Simulation summary

crystal, space group, system, functional, calculated band gap [eV], measured
HfTiTaN3, #164, -, GGA-PBE, 0.0, -
Ba2ZrTiO6, #123, +3% [110] uniaxial strain, PBE0, 3.9, "unstrained Ba2ZrTiO6 (alloy, Pm-3m): band gap = 3.3 eV (diffuse reflectance)"
YGa2N3, #15, -, GGA-PBEsol, 1.7, -
InGa2P3, #119, at the lattice parameters of InGa2As3, HSE03, 1.1, -
TaNbCN, #174, ε_biax = +0.75% in the (11-20) plane, r2SCAN meta-GGA, 0.0, -
beta-Pb3P2O8, R-3m, +3% biaxial strain in the (11-20) plane, GLLB-SC, 5.7, -
Ge4SSe2Te, #6, ε_biax = +0.5% in the (001) plane, HSE06@PBE, 1.2, -
Ni5S8, C2/m, +2% biaxial strain in the (001) plane, GGA-PBEsol, 0.0, -
orthorhombic FeS2, -, -, r2SCAN meta-GGA, 1.3, -
Cs2SiBrI5, #107, -, B3LYP, 1.4, -
cubic perovskite CsCdF3, -, ε_biax = -0.8% in the (001) plane, GGA-PBEsol, 3.1, -
CdZnSi2O6, R3, -, GW (G₀W₀@PBE), 5.0, -
AgHgSbS3, #9, at the lattice parameters of AgHgAsS3, mBJ, 1.4, -
LaGaB2O6, #146, -, HSE06 hybrid DFT, 5.4, -
NiPt2, Fm-3m, -, DFT-LDA, 0.0, -
AlNbO4, #44, -, GGA-PBEsol, 3.7, -
PtSn4, Ccce, +1.5% uniaxial strain along [001], MS2, 0.0, "unstrained PtSn4 (orthorhombic PtSn4 type, Ccce): band gap = 0 eV (metallic, no gap)"
Zn6S5Te, #8, -1% [100] uniaxial strain, GGA-PBE, 0.8, -
LaZn3B, #221, under 4 GPa, GGA-PBE, 0.0, -
CsPbFBr2, #123, -, PBE0, 3.1, -
Sr2HfZrO6, #87, -, GGA-PBE, 4.0, -
FeSi-type CoSi, -, "biaxially strained by +3.6% in the (001) plane, cell otherwise fixed", LDA (VWN), 0.0, -
IrCu2Al3, P4/mmm, -, GGA-PBEsol, 0.0, -
AlSb, F-43m, -, HSE06@PBE, 1.7, "band gap = 1.58 eV (zincblende, 300 K)"